compound  symmetry  system  method  remark  result  measured
Zr4CN3  Pmmm  -  DFT-r2SCAN  -  elastic Debye temperature 697.8 K  -
Sc3InN4  I4/mmm  at 4.5 GPa  PET-OMat-S (machine-learned potential)  -  lowest optical phonon at the zone centre (negative if imaginary) 175.2 cm⁻¹; mean lattice thermal conductivity at 300 K 16.92 W/(m K); lattice thermal conductivity across the c axis at 300 K 17.80 W/(m K); lattice thermal conductivity along the c axis at 300 K 15.16 W/(m K); mean lattice thermal conductivity at 300 K with a single isotope of each element 16.93 W/(m K)  -
AuInO2  R-3m, #166  -  DFT-HSE06  -  theoretical smallest direct gap 2.497 eV; shear modulus (Hill average) 40.05 GPa; Young's modulus (Hill average) 109.7 GPa; elastic constant C11 187.4 GPa; elastic constant C12 80.70 GPa; elastic constant C13 109.5 GPa  -
K2Pb2Se3  C2/m, #12  -  DFT-r2SCAN  -  mean distance from the K site to its 6 nearest neighbours 3.520 Å  -
Mn4CP  I422, #97  in the Mn4BC lattice  DFT-PBEsol  -  density of states within about 0.2 eV of the Fermi level 1.183 states/eV per atom; spin polarisation near the Fermi level 3.83 %; largest spin moment on one atom 0.196 μB  -
HgB2C8N8  P-3m1, #164  -  r2SCAN+D3(BJ)  -  volume 16 Å³ per atom  -
Al3N2P  Imm2, #44  under biaxial strain of +1.6% in the (001) plane, other dimensions fixed  DFT-r2SCAN  -  energy relative to the unstrained cell 6.918 meV/atom; mean in-plane stress, positive in tension 5.259 GPa  -
SrY3Zn2  P4/mmm, #123  -  DFT-PBEsol  -  elastic constant C33 58.73 GPa; elastic constant C44 24.99 GPa; Drude plasma energy (mean over directions) 2.816 eV; Drude plasma energy (in the basal plane) 3.275 eV; Drude plasma energy (along c) 1.526 eV; resistivity times mean free path, ρλ (mean over directions) 15.63 10⁻¹⁶ Ω m²  -
MgVGe  P4/nmm  -  r2SCAN+D3(BJ)-ATM  -  density of states within about 0.2 eV of the Fermi level 0.491 states/eV per atom  -
Mg4LaY  F-43m, #216  -3% (110) biaxial strain  PET-MAD-S 1.6 (machine-learned potential)  -  energy relative to the unstrained cell 12.43 meV/atom; mean in-plane stress, positive in tension -2.526 GPa  -
TaAgPtZn  I-4m2, #119  in the TaRhPtZn lattice  PET-OMat-S (machine-learned potential)  -  lowest optical phonon at the zone centre (negative if imaginary) 115.4 cm⁻¹  -
Mn2CoGe  F-43m, #216  +3% [110]/[001] shear strain  DFT-r2SCAN  doubtful: the run may have ended in a false, metastable or unconverged electronic or spin state  lowest optical phonon at the zone centre (negative if imaginary) 139.0 cm⁻¹  -
Mg3CdO4  C2/m, #12  in the Mg3ZnO4 lattice  DD-r2SCANH  -  theoretical band gap 6.0 eV  -
tetragonal ZrOS  P4/nmm, #129  -  PET-OMAD-S (machine-learned potential)  -  shear modulus (Hill average) 90.56 GPa; Young's modulus (Hill average) 231.9 GPa; elastic constant C11 280.8 GPa; elastic constant C12 129.5 GPa; elastic constant C13 116.5 GPa; elastic constant C33 298.3 GPa  -
AlGa3S4F4  P3m1, #156  -  rVV10  -  bulk modulus 38 GPa  -
Ba3Sc4O9  R-3, #148  -  DFT-r2SCAN  -  formation energy -3.5 eV per atom  -
Ba2AlNbO6  Fm-3m, #225  -  LDA (VWN)  -  theoretical smallest direct gap 3.123 eV  -
Zr3S5Te  P3m1, #156  -  rev-vdW-DF2  -  density of states within about 0.2 eV of the Fermi level 0.225 states/eV per atom  -
Si7C5  P31m, #157  -  DFT (LDA)  -  static dielectric constant 12  -
gray antimony (Sb)  -  +1.12% [1-100]/[0001] shear strain  PET-OMAD-S (machine-learned potential)  without LO-TO splitting  highest zone-center phonon frequency 134 cm⁻¹  Sb (R-3m): highest zone-centre phonon 150 cm⁻¹ (at room temperature, by Raman spectroscopy, on crystalline antimony of 99.999% purity)
NbNiSn  P63/mmc, #194  -  r2SCAN-L  -  density of states within about 0.2 eV of the Fermi level 0.821 states/eV per atom  -
Mg3ZnSe2Te2  R3m  -  DFT-r2SCAN  -  formation energy -1.1 eV per atom  -
InGa4P5  Imm2, #44  -  HLE16  -  hole mass (harmonic mean over directions) 0.320 m_e  -
NbMnIrNi  Pmmm, #47  -  DFT-PBEsol  -  density of states within about 0.2 eV of the Fermi level 0.864 states/eV per atom; mean Fermi velocity 3.350 10⁵ m/s; spin polarisation near the Fermi level 7.11 %; shear modulus (Hill average) 124.8 GPa; Young's modulus (Hill average) 316.2 GPa; largest spin moment on one atom 1.948 μB  -